First-principles data

Compound	Symmetry	System	Functional	Remark	Result	expt.
ordered Hf0.25Zr0.25Ti0.5O2	Cmm2	uniaxial [100] strain of +0.5%	r2SCAN	doubtful	average electron effective mass 3.42 m_e	-
TiNbO4	I-4m2	+0.8% biaxial strain in the (001) plane	CHGNet 0.3.0 (machine-learned potential)	-	atomic volume 12.7 A^3/atom	-
Mg5ZnO6	C2/m	-3.6% uniaxial strain along [100], other dimensions held	PBEsol	-	hole effective mass (harmonic mean over directions) 1.764 m_e; E(ε) − E(0) 13.35 meV atom⁻¹; uniaxial stress (+ tensile, − compressive) -13.09 GPa	-
AuCoSn2	P3m1	+1% (0001) biaxial strain	PBEsol	-	E(ε) − E(0) 1.513 meV atom⁻¹; average in-plane stress (tensile positive) 1.518 GPa	-
Ti3Ni3GeSi2	P-6	-	PW91	-	atomic volume 13.6 A^3/atom	-
K2TiWO6	R3m	-	PBE	-	atomic volume 12.7 A^3/atom	-
Ca2HgB2O6	R-3m	-	r2SCAN	-	atomic volume 12.4 A^3/atom	-
ordered Ta0.5Nb0.5Ru3	P4/mmm	uniaxial [100] strain of +1.5%, laterally clamped	PW91	-	N(E) within ~0.2 eV of EF 1.191 states/eV per atom	-
alpha-Zr	P63/mmc	+2% biaxial strain in the (10-10) plane	EAM (force field)	without LO-TO splitting	top zone-centre optical mode 182 cm⁻¹	-
TaTe2	-	sheet	PBEsol	-	average nearest-neighbor distance 2.781 Å; geometric thickness (center to center of the outermost atoms) 3.653 Å; unit cell dimension a 3.631 Å; average of the 3 shortest interatomic distances from the Te site 2.781 Å	-
YInGa2O6	R3	-	LDA	-	E_f -2.55 eV/atom	-
TaNbN2	P-6	-	LDA	-	theoretical electronic band gap 0.00 eV	-
Zr5CN4	R-3m	at 6 GPa	PBEsol	-	atomic volume 11.7 A^3/atom	-
Mg2H2O3	-	two-dimensional structure, strained +3% along both in-plane axes	PBEsol	-	E(ε) − E(0) 10.75 meV atom⁻¹; mean normal membrane stress (tension positive) 5.039 N/m	-
rock-salt NbC	Fm-3m	-	PBEsol	without LO-TO splitting	top zone-centre optical mode 543 cm⁻¹	zone-centre TO phonon 17 THz (zone-centre optical mode, TO and LO not distinguished)
Rb2PdAgF6	Fm-3m	-	rev-vdW-DF2	-	N(E) within ~0.2 eV of EF 0.381 states/eV per atom	-
ordered Cd0.625Zn0.375S0.125Se0.875	R3m	-	vdW-DF-cx	-	atomic volume 26.5 A^3/atom	-
beta-AgI	P63mc	-	PBE+SOC	-	atomic volume 37.3 A^3/atom	volume 34.03 Å³/atom (diffraction)
ordered In0.5Ga0.5S	-	two-dimensional structure, strained +1.5% along both in-plane axes	LDA	-	theoretical lowest direct band-gap energy E_dir 1.759 eV	-
ScInN2	R-3m	-	LDA	-	E_f -1.18 eV/atom	-
half-Heusler MnPtSn	F-43m	-	WC	-	magnetization M 1.18 μ_B/atom	saturation moment per atom 1.17 μB (ground state)
ZrTi9Ge6	Amm2	at 9 GPa	PBEsol	-	N(E) within ~0.4 eV of EF 0.666 states/eV per atom	-
Sn2GeSiO8	I-4	+1.6% biaxial strain in the (110) plane	PBEsol	-	unit-cell edge length c 10.87 Å; theoretical density 6.291 g/cm³; average nearest-neighbor distance 1.785 Å; shortest center-to-vertex distance in the Sn coordination polyhedron 2.052 Å; longest Sn–X distance (X = first-shell neighbor) 2.312 Å; out-of-plane strain normal to (110) -1.514 %	-
rutile MgF2	P42/mnm	+1.6% biaxial strain in the (001) plane	PBE	-	lowest q = 0 optical phonon frequency ν_opt (minus sign if imaginary) 102.3 cm⁻¹; ⟨ε∞⟩ 1.965	unstrained MgF2 (rutile, P42/mnm): electronic permittivity 1.9
B4N3P	P-6m2	-	PBE+D3(BJ)	-	compression modulus 105 GPa	-
AgCd2OH3	P4/mmm	-	MACE-MPA-0 (machine-learned potential)	-	compression modulus 74 GPa	-
MgZnO2	P-4m2	-0.5% biaxial strain in the (001) plane	LDA	-	theoretical lowest direct band-gap energy E_dir 2.113 eV	MgZnO2 (alloy, P63mc): band gap 4.5 eV (film)
InGa3Al2As6	P3m1	+0.5% (11-20) biaxial strain	PET-OMAD-S (machine-learned potential)	-	E(ε) − E(0) 0.456 meV atom⁻¹; average in-plane stress (tensile positive) 0.622 GPa	-
ordered W0.5Mo0.5PAs	Cm	uniaxial [001] strain of +1%	PBEsol	-	unit cell dimension a 11.41 Å; cell parameter along the b axis 3.183 Å; unit-cell edge length c 5.180 Å; theoretical density 8.680 g/cm³; average nearest-neighbor distance 2.359 Å; shortest center-to-vertex distance in the W coordination polyhedron 2.465 Å	-
B2NP	P3m1	-	PET-OMat-S (machine-learned potential)	-	C44 163.1 GPa; Poisson's ratio νH in the Hill approximation 0.167; Vickers hardness predicted by an empirical model 27.12 GPa; speed of sound (longitudinal, polycrystalline) 11.96 km s⁻¹; polycrystalline transverse sound velocity 7.563 km s⁻¹; θD from elastic constants 1200 K	-
CrO3	Ama2	-0.8% (010) biaxial strain	PBE+D3(BJ)	doubtful	average electron effective mass 5.71 m_e	-
Ba2AlTaO6	P4/mmm	-	LDA	-	atomic volume 12.4 A^3/atom	-